YTiGe (P4/nmm) | DFT (PBEsol) | lattice constant a 4.012 Å | lattice constant c 7.587 Å | density 5.696 g/cm³ | mean distance to the nearest neighbour 2.795 Å [lab value: a = 4.049, c = 7.63 Å (diffraction)]
AlN, under 4.5 GPa pressure | DFT (PBEsol) | lattice constant a 3.093 Å | lattice constant c 4.943 Å | density 3.324 g/cm³ | mean distance to the nearest neighbour 1.878 Å | shortest distance from Al to its first shell of neighbours 1.878 Å | longest distance from Al to its first shell of neighbours 1.890 Å [lab value: AlN (P63mc) at ambient pressure: a = 3.111, c = 4.98 Å, density = 3.3 g/cm³ (ceramic, 99% purity)]